Calculated properties

Task: estimate the DFT-PBE result for rock-salt LaAs (at 3 GPa).
Answer: volume 29 Å³ per atom
Experimentally, LaAs (Fm-3m) at ambient pressure has a volume of 29.09 Å³/atom (diffraction).

Q: What does DFT-PBEsol give for Zn5Ga [P-6m2]?
A: The volume is 15 Å³ per atom.

Q: What does DFT-PBE give for Ca5Co2Cd [I4/mcm]?
A: The volume is 28 Å³ per atom.

Q: What does DFT-PBE give for Fe7Co [Im-3m, cubic]?
A: The volume is 12 Å³ per atom.

Q: What does revPBE give for TlGaBi2 [P4/mmm, tetragonal] (at 1.5 GPa)?
A: The volume is 30 Å³ per atom.

Task: estimate the PET-OMat-S (machine-learned potential) result for Tl2AgTiF6 [Fm-3m] (+1.5% biaxial strain in the (001) plane).
Answer: volume 18 Å³ per atom

Q: What does PET-MAD-S 1.6 (machine-learned potential) give for chalcopyrite CuInS2 [I-42d] (+2% biaxial strain in the (001) plane)?
A: The volume is 21 Å³ per atom.
When unstrained CuInS2 (I-42d) is measured, the volume is 21.20 Å³/atom (diffraction).

Task: estimate the vdW-DF-cx result for BaAlSiH [P3m1].
Answer: volume 21 Å³ per atom